Calculated properties

According to DFT-PBE, InTaO₄ (Cmmm) (-1% (100) biaxial strain) has a longest distance from In to its first shell of neighbours of 2.236 Å and a strain normal to the (100) plane of 0.389 %.
Measurements on InAs (F-43m) find a Poisson's ratio of 0.282 (isotropic average of measured elastic constants), a longitudinal speed of sound of 4.35 km/s and a transverse speed of sound of 2.35 km/s. Measurements on InAs (zincblende, F-43m) find a Debye temperature of 250.9 K (0 K, calorimetric). At the revPBE+D3(BJ) level, rocksalt InAs shows an elastic constant C44 of 18.02 GPa, a Poisson's ratio (Hill average) of 0.310, a longitudinal speed of sound in a polycrystal of 4.061 km/s, a transverse speed of sound in a polycrystal of 2.130 km/s and an elastic Debye temperature of 252.1 K.
At the DFT-PBE level, Ge₃SSeTe (P3m1) shows a hole mass (harmonic mean over directions) of 0.270 m_e.
According to PET-OMat-S (machine-learned potential), Al₈NAs₄Sb₃ (P3m1) (remark: without LO-TO splitting) has a top optical phonon of 692 cm-1.
At the DFT (r2SCAN) level, MgTiS₃ (P1) shows an energy of formation of -1.5 eV/atom.
According to SevenNet-l3i5 (machine-learned potential), Ba₂SrTi₃O₉ (Cmmm) (-2% (001) biaxial strain) has an energy relative to the unstrained cell of 10.44 meV/atom and a mean in-plane stress, positive in tension of -6.744 GPa.
According to MACE-MPA-0 (machine-learned potential), BiCu2InO4 (P2/m) has a shear modulus (Hill average) of 27.36 GPa, a Young's modulus (Hill average) of 74.94 GPa, a Poisson's ratio (Hill average) of 0.369, a longitudinal speed of sound in a polycrystal of 4.411 km/s, a transverse speed of sound in a polycrystal of 2.007 km/s and an elastic Debye temperature of 268.8 K.
According to DFT-PBE, Ga₄P₃N (Cm) has a volume of 18 Å³/atom.
At the DFT-PBEsol level, GaAl2B3N6 (P3m1) (+4.5% shear strain between [11-20] and [1-100]) (remark: without LO-TO splitting) shows a top optical phonon of 1209 cm-1.
At the DFT-PBE level, GeO₂ (I4₁/amd) shows a lowest optical phonon at the zone centre (negative if imaginary) of 172.8 cm⁻¹.
According to DFT (LDA), AgCuAl (P3m1) (shear strain of +2.25% between the [11̄00] and [112̄0] directions) (remark: doubtful: the k-mesh, or the interpolation on it, may be too coarse) has a density of states within about 0.2 eV of the Fermi level of 0.294 states/eV per atom.
When unstrained SiO2 (P42/mnm) is measured, the optical gap is 8.75 eV (single crystal, 290 K, optical absorption threshold). At the hybrid DFT (HSE06) level, α-cristobalite SiO2 (P43212) (+6.75% shear strain between [001] and [100]) shows a computed smallest direct gap of 7.462 eV.
According to MACE-MPA-0 (machine-learned potential), Hg₃P₂ (Ia3̄) has a longitudinal speed of sound in a polycrystal of 2.268 km/s, a transverse speed of sound in a polycrystal of 0.926 km/s and an elastic Debye temperature of 106.2 K.
At the DFT (LDA) level, InScO3 (P63/mmc) shows a computed smallest direct gap of 2.410 eV.
According to PBE0, Pb2HfTiO6 (P4/mmm) (at 5 GPa) has a computed smallest direct gap of 3.526 eV.
According to MACE-MPA-0 (machine-learned potential), VMoN2 (P4/mmm) has a volume of 9 Å³/atom.
At the DFT-PBE level, In4Ga4P5As3 (Cm) (+1.6% uniaxial strain along [010], other dimensions held) shows a computed band gap of 0.1 eV.
According to DFT-PBEsol, In2GaTe2Se (P3m1) (-1.5% biaxial strain in the (0001) plane) (remark: doubtful) has an energy relative to the unstrained cell of 2.616 meV/atom.
According to DFT-PBE, ZnIn4GeN6 (Cm) (on the lattice of ZnIn4SiN6) has a mean distance to the nearest neighbour of 1.994 Å and a mean distance from the Ge site to its 4 nearest neighbours of 1.884 Å.
According to PET-MAD-S 1.6 (machine-learned potential), K₂AgBiSb₂ (P4̄m2) (remark: doubtful: it relaxed to a cell whose proportions differ from the given one's by over 8%) has a lowest optical phonon at the zone centre (negative if imaginary) of 53.90 cm⁻¹.
At the PET-MAD-S 1.6+D3(BJ) (machine-learned potential) level, Si₂CGe (I4̄2d) (+1% (001) biaxial strain) shows a lowest optical phonon at the zone centre (negative if imaginary) of 164.0 cm⁻¹.
At the PW91 level, BaSrMgReO6 (F-43m) shows a net moment of 0.1 μB/atom.
At the GLLB-SC level, Ca₂OF₂ (Cmmm) (P = 1.5 GPa) (remark: doubtful) shows a hole mass (harmonic mean over directions) of 3.633 m_e.
According to DFT (LDA), HgZnS₂ (P3m1) (remark: without LO-TO splitting) has a top optical phonon of 344 cm-1.
At the PBE+D3(BJ) level, WTaS₂Se₂ (P6̄m2) (shear strain of +3.38% between the [112̄0] and [0001] directions) shows a density of states within about 0.2 eV of the Fermi level of 0.449 states/eV per atom, an energy relative to the unstrained cell of 1.079 meV/atom and a shear stress of 0.495 GPa.
According to PET-MAD-S 1.6 (machine-learned potential), Ba2ZrTiO6 (P4/mmm) (-1% uniaxial strain along [110]) has an energy relative to the unstrained cell of 1.077 meV/atom and a uniaxial stress, positive in tension of -2.542 GPa.
When unstrained HgTe (phase not stated) is measured, the band gap is 0.0 eV (zero-gap material). At the DFT-PBE level, cinnabar HgTe (+1% (0001) biaxial strain) shows a computed band gap of 0.7 eV.
According to SevenNet-l3i5 (machine-learned potential), AlMoCo6 (P-6m2) (-1.6% biaxial strain in the (11-20) plane) has a volume of 11 Å³/atom.
According to DFT-PBEsol, InAlO₃ (P6₃/mmc) (P = 4.5 GPa) has a volume of 11 Å³/atom.
At the DFT-PBE level, NbCrMo (P3m1) shows a computed band gap of 0.0 eV.
At the revPBE level, InBP₂ (P4̄m2) shows an elastic constant C33 of 181.8 GPa and an elastic constant C44 of 63.93 GPa.
According to EAM (force field), CoNiAl₂ (Cmcm) has a volume of 13 Å³/atom.